Computed values

Calculations on monoclinic Ba2 La1 O3 [C2/m] with TM yield a density of electronic states g(E) within roughly 0.4 eV on either side of the Fermi level of 0.272 states/eV per atom.
Calculations on Cr at the Y position in AlB2-type yttrium diboride (1 in 8) with HSE06 yield a density of electronic states g(E) within roughly 0.4 eV on either side of the Fermi level of 0.199 states/eV per atom, a spin polarization near E_F of -15.53 %, a total magnetization of the cell of 1.645 μB and a maximum local spin moment of 3.060 μB.
Calculations on As at the Ta position in rocksalt tantalum(IV) carbide [Fm3̄m] (1 in 27) with r²SCAN+SOC yield a density of electronic states g(E) within roughly 0.4 eV on either side of the Fermi level of 0.265 states/eV per atom.
Calculations on orthorhombic Fe1 N1 Zr3 [Cmcm] with r2SCAN yield a density of electronic states g(E) within roughly 0.4 eV on either side of the Fermi level of 0.669 states/eV per atom.
With HSE03, we obtain for a neutral missing Mo atom (next to 4 Ta and 4 W) in trigonal Mo4 Ta3 W2 [P3̄m1] (36-atom cell) a density of electronic states g(E) within roughly 0.4 eV on either side of the Fermi level of 0.485 states/eV per atom.
With rVV10, we obtain for Ge at the Al position (site 2 of 3) in trigonal Al5 Co1 [P3̄m1] (1 in 20) a density of electronic states g(E) within roughly 0.4 eV on either side of the Fermi level of 0.534 states/eV per atom, a spin polarization near E_F of -13.93 %, a total magnetization of the cell of 1.927 μB and a maximum local spin moment of 0.568 μB.
With r2SCAN, we obtain for P at the S position (site 3 of 4) in monoclinic Nb1 S2 Se2 W1 [Cm] (1 in 8) a density of electronic states g(E) within roughly 0.4 eV on either side of the Fermi level of 0.406 states/eV per atom.
With HSE06, we obtain for a neutral missing Mg atom (site 3 of 5) in hexagonal Mg15 Si1 [P6̄m2] (48-atom cell) (remark: doubtful) a density of electronic states g(E) within roughly 0.4 eV on either side of the Fermi level of 0.340 states/eV per atom.
Calculations on orthorhombic C2 N3 Ti5 [Immm] with r2SCAN yield a density of electronic states g(E) within roughly 0.4 eV on either side of the Fermi level of 0.340 states/eV per atom, a G_VRH of 210.0 GPa, an E_VRH of 505.0 GPa, a Hill-averaged Poisson ratio of 0.202, a longitudinal sound velocity v_l (polycrystalline) of 10.39 km/s and a polycrystalline transverse sound velocity of 6.349 km/s. In experiments on C2 N3 Ti5 (alloy, Fm-3m), the Young's modulus is 459 GPa (298 K, sound velocity) and the Poisson's ratio is 0.212 (298 K, sound velocity). In experiments on TiC0.40N0.60 (alloy, Fm-3m), the shear modulus is 199 GPa (296 K, surface Brillouin scattering).
Calculations on a neutral C interstitial in HfTa4VC4 [P2/m] (30-atom cell) with HSE06 yield a density of electronic states g(E) within roughly 0.4 eV on either side of the Fermi level of 0.307 states/eV per atom.
With PBEsol, we obtain for HfRh3 [Pm-3m] a density of electronic states g(E) within roughly 0.4 eV on either side of the Fermi level of 0.923 states/eV per atom.
Calculations on Ti at the Zr position in monoclinic Au6 Mg1 Zr1 [C2/m] (1 in 4) with LDA yield a density of electronic states g(E) within roughly 0.4 eV on either side of the Fermi level of 0.396 states/eV per atom.
Calculations on Pd at the Pt position (9-fold site) in monoclinic Hf1 Ni1 Pt2 Si4 [Pm] (1 in 8) with HSE06 yield a density of electronic states g(E) within roughly 0.4 eV on either side of the Fermi level of 0.250 states/eV per atom.
With PBEsol, we obtain for a neutral missing Mg atom in tetragonal La1 Mg1 Sb2 [P4/nmm] (32-atom cell) a density of electronic states g(E) within roughly 0.4 eV on either side of the Fermi level of 0.404 states/eV per atom.
With r2SCAN, we obtain for Hf at the Y position in monoclinic Au3 Ca2 Y1 [C2/m] (1 in 4) a density of electronic states g(E) within roughly 0.4 eV on either side of the Fermi level of 0.551 states/eV per atom.
Calculations on Sr at the Ca position in rhombohedral Bi1 Ca2 Pd3 [R3̄m] (6.25% Sr) with PBEsol yield a density of electronic states g(E) within roughly 0.4 eV on either side of the Fermi level of 0.460 states/eV per atom.
With LDA, we obtain for Pb at the Al position in trigonal Al1 Hf2 Ni4 Zn1 [P3̄m1] (1 in 4) a density of electronic states g(E) within roughly 0.4 eV on either side of the Fermi level of 0.605 states/eV per atom.
With r2SCAN, we obtain for Se at the S position in cubic Pd3 S4 [Fd3̄m] (1 in 32) a density of electronic states g(E) within roughly 0.4 eV on either side of the Fermi level of 0.420 states/eV per atom.
With PBEsol, we obtain for Ga at the B position in hexagonal B1 Ca1 Ni3 Pd1 [P6/mmm] (1 in 6) a density of electronic states g(E) within roughly 0.4 eV on either side of the Fermi level of 0.586 states/eV per atom.
With rVV10, we obtain for monoclinic Se1 Te1 Zr1 [Cm] a density of electronic states g(E) within roughly 0.4 eV on either side of the Fermi level of 0.270 states/eV per atom.
With BEEF-vdW, we obtain for a neutral missing Cu atom (12-fold site) in tetragonal Cu2 Ge1 [P4/nmm] (24-atom cell) a density of electronic states g(E) within roughly 0.4 eV on either side of the Fermi level of 0.340 states/eV per atom.
Calculations on a neutral Cu vacancy (site 2 of 4) in AgCu8In3 [P3m1] (36-atom cell) with r2SCAN yield a density of electronic states g(E) within roughly 0.4 eV on either side of the Fermi level of 0.304 states/eV per atom.
Calculations on Pd substituting for Ag (8-fold site) in Mg3Ag3Zn2 [P-1] (1 in 12) with r2SCAN yield a density of electronic states g(E) within roughly 0.4 eV on either side of the Fermi level of 0.255 states/eV per atom.
Calculations on neutral antisite Hf on the Cu sublattice in tetragonal Cu1 Hf4 Zn1 [P4/mcc] (24-atom cell) with HSE06 yield a density of electronic states g(E) within roughly 0.4 eV on either side of the Fermi level of 0.720 states/eV per atom.
With r²SCAN+SOC, we obtain for a neutral missing In atom (next to 1 Ge and 5 S) in tetragonal Ge1 In4 S3 [I4/mmm] (32-atom cell) a density of electronic states g(E) within roughly 0.4 eV on either side of the Fermi level of 0.201 states/eV per atom.
With PBEsol, we obtain for hexagonal Co12 P7 Y2 [P6̄] a density of electronic states g(E) within roughly 0.4 eV on either side of the Fermi level of 0.701 states/eV per atom, a spin polarization near E_F of -7.55 % and a maximum local spin moment of 0.703 μB.
Calculations on a neutral Pd-on-Zn antisite (site 2 of 3) in MgPd4Zn3 [P4/mmm] (32-atom cell) with HSE12s yield a density of electronic states g(E) within roughly 0.4 eV on either side of the Fermi level of 0.179 states/eV per atom.
Calculations on neutral antisite Zn on the Si sublattice in trigonal Ca1 Si2 Sr1 Zn2 [P3̄m1] (24-atom cell) with HSE06 yield a density of electronic states g(E) within roughly 0.4 eV on either side of the Fermi level of 0.234 states/eV per atom.
Calculations on Y4Bi3PS4 [I-42m] with SG4 (remark: doubtful) yield a density of electronic states g(E) within roughly 0.4 eV on either side of the Fermi level of 0.099 states/eV per atom and an YBiS–YPS mixing energy (P4/nmm endmembers as reference) of 15.48 meV per atom.
With PBEsol, we obtain for a neutral N interstitial in W5Mo3 [R32] (32-atom cell) a density of electronic states g(E) within roughly 0.4 eV on either side of the Fermi level of 0.575 states/eV per atom.
Calculations on tetragonal Al2 In1 Rh8 Sc4 Tl1 [I4/mmm] with HISS yield a density of electronic states g(E) within roughly 0.4 eV on either side of the Fermi level of 0.158 states/eV per atom.
With r²SCAN+rVV10, we obtain for neutral B at an interstitial site in tetragonal Au1 Co2 Se4 [I4₁/amd] (28-atom cell) a density of electronic states g(E) within roughly 0.4 eV on either side of the Fermi level of 0.327 states/eV per atom.